Crystal & Space group & Case & Functional & Mean atomic volume [Å³/atom] & expt. \\
\hline
Ge & - & - & PET-OMAD-S (machine-learned potential) & 22.8 & volume 22.64 Å³/atom (298 K, diffraction) \\
ordered Ga$_{0.5}$Al$_{0.5}$As & P3m1, trigonal & +3.6% axial strain in the [0001] direction & PET-OMAD-S (machine-learned potential) & 23.4 & - \\
rock-salt CaS & Fm$\bar{3}$m, cubic & -2% axial strain in the [001] direction & MACE-MPA-0+D3(BJ) (machine-learned potential) & 22.2 & unstrained CaS (Fm-3m): volume 23.03 Å³/atom (diffraction) \\
ordered Na$_{0.5}$Li$_{0.5}$Cl & P4/mmm, tetragonal & - & PET-OMat-S (machine-learned potential) & 20.4 & - \\
HfWNb2N4 & P-6m2 & - & PET-MAD-S 1.6 (machine-learned potential) & 10.7 & - \\
fcc Ti & - & - & r²SCAN & 17.4 & Ti (P63/mmc): volume 17.64 Å³/atom (diffraction) \\
rock-salt LaSe & Fm$\bar{3}$m, cubic & - & GGA-PBEsol & 27.2 & volume 27.82 Å³/atom (diffraction) \\
alpha-quartz SiO2 & P3121 & -1.2% biaxial strain in the (0001) plane & non-SCC DFTB (tight binding) & 12.0 & unstrained SiO2 (P3221): volume 12.57 Å³/atom (diffraction) \\
α-Ta$_2$C & - & - & PET-OMat-S (machine-learned potential) & 13.9 & volume 13.77 Å³/atom (293 K, diffraction) \\
Hf2CP & P-3m1 & - & GGA-PBE & 15.3 & - \\
HfZrCAs & P3m1, trigonal & - & GGA-PBE & 16.3 & - \\
cubic BN & - & - & GGA-PBEsol & 5.9 & volume 5.91 Å³/atom (diffraction) \\
A15 Nb$_3$Rh & - & - & GGA-PBE & 17.2 & volume 16.73 Å³/atom (diffraction) \\
zinc-blende ZnO & - & under biaxial strain of +2.4% in the (001) plane & GGA-PBEsol & 11.9 & unstrained ZnO (P63mc): volume 11.90 Å³/atom (293 K, diffraction) \\
InBAs2 & R3m & - & GGA-PBEsol & 20.4 & - \\
ordered Mg$_{0.5}$Zn$_{0.5}$Te & P3m1, trigonal & - & r²SCAN & 31.2 & - \\